Formula & Symmetry & System & Functional & Remark & Result & observed \\
\hline
orthorhombic Au4PdIn2Sn & Pmm2 & - & PBE & doubtful: it includes the strain energy of another functional's geometry & formation energy -0.12 eV per atom & - \\
orthorhombic NaLaZr2O6 & Imm2 & - & PBEsol & - & formation energy -3.24 eV per atom & - \\
monoclinic Cu2InGaO4 & P2/m & -3% strain along the [100] axis, no transverse cell relaxation & revPBE+D3(BJ) & - & mean electron effective mass 0.47 electron masses & - \\
cubic Lu4Se3S & Pm-3m & - & rev-vdW-DF2 & - & formation energy -1.71 eV per atom & - \\
SrBaTi2O6 & P4/mmm & +2% biaxial strain in the (001) plane, other dimensions held & r2SCAN+D3(BJ) & - & energy relative to the unstrained cell 13.02 meV/atom; mean in-plane stress, positive in tension 8.086 GPa & - \\
sodium tetrachlorobismuthate (NaBiCl4) & - & nanosheet, biaxial strain ε_∥ = +2% & LDA & - & computed smallest direct gap 2.811 eV & - \\
tetragonal hafnium silicate (HfSiO4) & I41/amd & - & PET-OMat-S (machine-learned potential) & - & volume 11.0 Å³ per atom & volume = 10.73 Å³/atom (diffraction) \\
monoclinic HfTaNb2N4 & P2/m & 10 GPa & PBEsol & - & volume 10.5 Å³ per atom & - \\
tetragonal ScIrSi3 & I4mm & under uniaxial strain of +3% in the [110] direction & PBEsol & - & lattice constant a 4.094 Å; lattice constant c 9.702 Å; density 6.569 g/cm³; mean distance to the nearest neighbour 2.432 Å; shortest distance from Si to its first shell of neighbours 2.279 Å; longest distance from Si to its first shell of neighbours 2.507 Å & - \\
B2 RhFe & - & - & PBE & - & density of states within about 0.2 eV of the Fermi level 1.032 states/eV per atom; mean Fermi velocity 2.979 10⁵ m/s; spin polarisation near the Fermi level -80.44 %; largest spin moment on one atom 3.163 μB; Drude plasma energy (mean over directions) 5.743 eV; resistivity times mean free path, ρλ (mean over directions) 7.669 10⁻¹⁶ Ω m² & ordered moment = 3.3 μB (CsCl type, for Fe, antiferromagnetic state, low temperature, near-equiatomic) \\
Al2SeS & P-6m2 & +1.6% biaxial strain in the (0001) plane & PET-OMat-S+D3(BJ) (machine-learned potential) & - & energy relative to the unstrained cell 4.387 meV/atom; mean in-plane stress, positive in tension 1.865 GPa & - \\
Cs2LiSbI6 & Fm-3m & at 3 GPa & PET-OMAD-S (machine-learned potential) & without LO-TO splitting & highest zone-center phonon frequency 290 cm⁻¹ & - \\
MnFePd2 & Pmmm & - & r²SCAN & - & computed band gap 0.00 eV & - \\
ZrSnSe4 & - & nanosheet, biaxial strain ε_∥ = -1.2% & RPBE & - & work function 5.77 eV & - \\
trigonal Sn2Si6C5Ge3 & P3m1 & [1-100]–[0001] shear strain: +4.5% & vdW-DF-cx & - & density of states within about 0.4 eV of the Fermi level 0.163 states/eV per atom & - \\
Sn2Si5C2Ge5 & R3m & +2% uniaxial strain along [0001] & PBE & - & mean transverse strain -0.362 % & - \\
monoclinic ZrTiTa2Ir4Si4 & Pm & - & PBE & - & density of states within about 0.4 eV of the Fermi level 0.504 states/eV per atom & - \\
chalcopyrite NaPN2 & - & - & PBE & doubtful & hole mass (harmonic mean over directions) 1.520 m_e & - \\
Mn2AuPdNi4 & Pmmm & - & MACE-MPA-0 (machine-learned potential) & - & volume 13.1 Å³ per atom & - \\
NbWS2Te2 & P-6m2 & +2.25% shear strain between [11-20] and [0001] & LAK & - & density of states within about 0.2 eV of the Fermi level 0.784 states/eV per atom & - \\
CdCl2 & Pnnm & - & LAK & - & volume 25.5 Å³ per atom & CdCl2 (R-3m): volume = 24.94 Å³/atom (diffraction) \\
AlFeP2S6 & - & nanosheet & PBEsol & - & electron affinity 4.32 eV & - \\
monoclinic NaSb & P21/c & under uniaxial strain of +3% in the [100] direction & PET-OMat-S (machine-learned potential) & - & volume 30.9 Å³ per atom & unstrained NaSb (P21/c): volume = 29.80 Å³/atom (diffraction) \\
hexagonal Cs5LiSe3 & P-62m & 2 GPa & PET-OMAD-S (machine-learned potential) & - & volume 36.1 Å³ per atom & - \\